Simulation summary

Formula & Space group & Theory & Remark & Result & observed \\
\hline
Hg$_2$GeF$_6$ & P$\bar{1}$ & r²SCAN & - & magnetic moment 0.00 μB per atom & - \\
lithium sodium carbonate & P$\bar{6}$c2 & HSE06+D3 & - & computed least direct gap 6.32 eV; density 2.34 g/cm³ & - \\
LiRu$_2$Si (lithium ruthenium silicide) & Fm$\bar{3}$m & r²SCAN & - & volume 12.0 Å³ per atom & - \\
Cs$_2$TlAlF$_6$ (cesium thallium aluminum fluoride) & Fm$\bar{3}$m & r²SCAN & - & formation energy -3.21 eV per atom & - \\
barium cerate & Pnma & r²SCAN & - & static dielectric constant 28.7 & - \\
Na$_4$O(NO$_2$)$_2$ & Fmmm & r2SCAN+rVV10 & - & magnetic moment 0.00 μB per atom & - \\
half-Heusler MgAuSn & F-43m & r2SCAN, for the best-conducting or the mean polarisation & - & energy of the lowest plasmon for the best-conducting or the mean polarisation 2.13 eV & - \\
CaAu$_3$P$_2$ (calcium gold phosphide) & P6$_3$/mmc & r2SCAN+rVV10 & - & formation energy -0.48 eV per atom & - \\
intermetallic La$_5$LuIn$_2$ & I4/mmm & r²SCAN & - & density 7.19 g/cm³; energy above competing phases 33 meV/atom; cohesive energy 3.95 eV/atom; states at Fermi level 1.07 per eV per atom & - \\
ScIr$_3$B$_2$ (scandium iridium boride) & P6/mmm & r2SCAN, for the best-conducting or the mean polarisation & above a zero of ε1 at 0.73 eV that is too damped to count & energy of the lowest plasmon for the best-conducting or the mean polarisation 11.00 eV & - \\
CoVO$_4$ (cobalt vanadium oxide) & R$\bar{3}$ & r2SCAN+U & - & volume 12.0 Å³ per atom & - \\
AlSiCN & P3m1 & r2SCAN+rVV10 & - & static dielectric constant 9.4 & - \\
intermetallic Li$_{12}$Zn$_3$Al$_3$Sn$_2$ & R3m & r2SCAN, for the best-conducting or the mean polarisation & - & energy of the lowest plasmon for the best-conducting or the mean polarisation 2.05 eV & - \\
SrGa2Te4 & I-4 & HSE & - & volume 35.2 Å³ per atom & SrGa2Te4 (Cccm): volume 32.54 Å³/atom (diffraction) \\
cubic perovskite CsCaBr3 & Pm-3m & r2SCAN+D3 & - & formation energy -2.27 eV per atom & - \\
NaZr$_2$N$_3$ (sodium zirconium nitride) & C2/m & GGA-PBEsol & - & magnetic moment 0.00 μB per atom & - \\